According to PBE0-1/3, a neutral S vacancy defect (site 5 of 5) in W3MoS5Te3 (Pm, monoclinic) (24-atom cell) has a calculated widest gap near the Fermi level of 1.058 eV, a calculated gap between filled and empty levels of 1.058 eV, a net spin moment of the cell of 0.000 μB and a largest spin moment on one atom of 0.093 μB. At the PBEsol+D3(BJ) level, LaSe2 (C2/m) shows a calculated widest gap near the Fermi level of 1.263 eV and a calculated gap between filled and empty levels of 1.263 eV. Experiment gives LaSe2 (P21/c) a band gap of 1.06 eV (film, optical transmission). At the HSE level, a neutral Hg vacancy in a sheet of HgI2 (24-atom cell) shows a calculated widest gap near the Fermi level of 2.381 eV and a calculated gap between filled and empty levels of 2.381 eV. According to HSE, a neutral Ag vacancy defect in SrAg6F8 (R-3, rhombohedral) (30-atom cell) has a calculated widest gap near the Fermi level of 1.884 eV, a calculated gap between filled and empty levels of 0.235 eV, a net spin moment of the cell of 1 μB and a largest spin moment on one atom of 0.265 μB. At the HISS level, Zn on the Bi site in mullite-type Bi2Fe4O9 (1 in 4) (remark: not the ground state) shows a calculated widest gap near the Fermi level of 2.557 eV, a calculated gap between filled and empty levels of 0.422 eV, a net spin moment of the cell of 39 μB and a largest spin moment on one atom of 4.247 μB. Measurements on undoped Bi2Fe4O9 (Pbam) find a band gap of 2.1 eV (approximate value). According to TM, Br on the Cl site in NaO2Cl (C2/c, monoclinic) (1 in 6) has a calculated widest gap near the Fermi level of 2.558 eV and a calculated gap between filled and empty levels of 2.558 eV. According to HSE, BaMgF4 (Cmc21, orthorhombic) has a calculated widest gap near the Fermi level of 9.169 eV and a calculated gap between filled and empty levels of 9.169 eV. As measured, BaMgF4 (Cmc21) has an optical gap of 9.5 eV (absorption onset from transmission and excitation spectra). At the DD-r2SCANH level, a neutral Sn antisite on the Hg site in BaHgSnS4 (Ama2, orthorhombic) (28-atom cell) shows a calculated widest gap near the Fermi level of 2.456 eV and a calculated gap between filled and empty levels of 2.456 eV. As measured, undoped BaHgSnS4 (Ama2) has a band gap of 2.77 eV (powder). At the r²SCAN level, Zn substituting for Tl in Na2TlInS4 (P2/m) (1 in 4) shows a calculated widest gap near the Fermi level of 1.120 eV and a calculated gap between filled and empty levels of 0.000 eV. At the HSE level, Li4UO5 (I4/m, tetragonal) shows a calculated widest gap near the Fermi level of 4.031 eV and a calculated gap between filled and empty levels of 4.031 eV. According to DD-RSH-CAM, Si on the Ge site in Hf2TiGeO8 (Cmmm, orthorhombic) (1 in 4) has a calculated widest gap near the Fermi level of 4.486 eV and a calculated gap between filled and empty levels of 4.486 eV. According to MS1, Br substituting for Te (next to 3 Bi) in a sheet of BiSbSeTe2 (25% Br) has a calculated widest gap near the Fermi level of 0.371 eV and a calculated gap between filled and empty levels of 0.000 eV. According to HSE, Ga4Al2BP7 (R3m) has a calculated widest gap near the Fermi level of 1.470 eV and a calculated gap between filled and empty levels of 1.470 eV. At the HSE level, Sr substituting for Ba in Ba2CoSi2O7 (P-421m) (25% Sr) shows a calculated widest gap near the Fermi level of 4.556 eV, a calculated gap between filled and empty levels of 4.556 eV, a net spin moment of the cell of 6 μB and a largest spin moment on one atom of 2.628 μB. At the RS-DDH level, P on the As site in GaAlAsSb (P-4m2, tetragonal) (1 in 8) shows a calculated widest gap near the Fermi level of 1.030 eV and a calculated gap between filled and empty levels of 1.030 eV. According to DFT-LDA, a neutral Na vacancy defect in NaHF2 (Pnnm, orthorhombic) (32-atom cell) has a calculated widest gap near the Fermi level of 7.014 eV and a calculated gap between filled and empty levels of 0.000 eV.